Computed values

* Pd3Al (I4/mcm): DFT (r2SCAN) V/N 14.6 A^3/atom
* Ge<sub>2</sub>N<sub>2</sub>O (Cmc2<sub>1</sub>), -2% strain applied along the [010] axis: DFT (r2SCAN) V/N 13.6 A^3/atom [experiment: unstrained Ge2N2O (Cmc21): volume 13.68 Å³/atom (diffraction)]
* Ba<sub>2</sub>SrZn<sub>2</sub> (P-3m1): DFT (PBEsol) V/N 36.0 A^3/atom
* La<sub>4</sub>Ti<sub>2</sub>MgZnN<sub>2</sub> (I4/mmm): HISS V/N 23.4 A^3/atom
* MgY2Ag (Fm-3m): DFT (r2SCAN) V/N 25.6 A^3/atom
* Rb2Ga2Br5Cl (P1): DFT (PBEsol) V/N 35.4 A^3/atom
* YCo<sub>2</sub>GeAs (Fmm2): DFT (PBEsol) V/N 15.3 A^3/atom
* YAlN<sub>2</sub> (P3m1), +1.5% strain applied along the [1-100] axis: DFT (r2SCAN) V/N 14.3 A^3/atom
* ordered K0.5Rb1.5PdH2 (Amm2), uniaxial strain ∥ [010]: -1.6%: MACE-MPA-0 (machine-learned potential) V/N 23.1 A^3/atom
* NaYRuH6 (F-43m): DFT (PBEsol) V/N 9.3 A^3/atom
* RbTlS2 (P-6m2): hybrid DFT (HSE06) V/N 33.1 A^3/atom
* Fr<sub>2</sub>MnI<sub>2</sub>Cl<sub>4</sub> (I4/mmm), +0.5% isotropic strain within the (001) plane: hybrid DFT (HSE06) V/N 36.4 A^3/atom
* Al4Se3S3 (Cm), +0.5% uniaxial strain along [001]: HSE06+D3(BJ) V/N 20.3 A^3/atom
* Zn<sub>3</sub>Se<sub>2</sub>Te (Pmm2): DFT (PBEsol) V/N 24.1 A^3/atom
* KInSi<sub>2</sub>O<sub>6</sub> (C2/c): DFT (r2SCAN) V/N 12.3 A^3/atom
* CaRuO<sub>4</sub> (I4<sub>1</sub>/a): r2SCAN+rVV10 V/N 12.7 A^3/atom
* GaAl<sub>2</sub>As<sub>3</sub> (C222): DFT (r2SCAN) V/N 22.8 A^3/atom
* ordered WS<sub>1.25</sub>Se<sub>0.75</sub> (P3m1), under 1 GPa: CHGNet 0.3.0+D3(BJ) (machine-learned potential) V/N 18.1 A^3/atom
* RuAl2 (Fddd), -1.5% uniaxial strain along [010]: DFT-LDA V/N 13.3 A^3/atom
* K<sub>2</sub>GeAs<sub>2</sub> (Ibam): hybrid DFT (HSE06) V/N 31.2 A^3/atom [experiment: volume 30.58 Å³/atom (diffraction)]
* CaRh2O6 (P-31m): rev-vdW-DF2 V/N 12.5 A^3/atom
* GaAlBP<sub>3</sub> (P3m1), under 16 GPa: DFT-LDA V/N 15.1 A^3/atom
* Cs<sub>2</sub>Sr<sub>2</sub>PBi (P4mm): DFT (r2SCAN) V/N 44.6 A^3/atom
* ScAgSSe (R-3m): DFT (r2SCAN) V/N 21.1 A^3/atom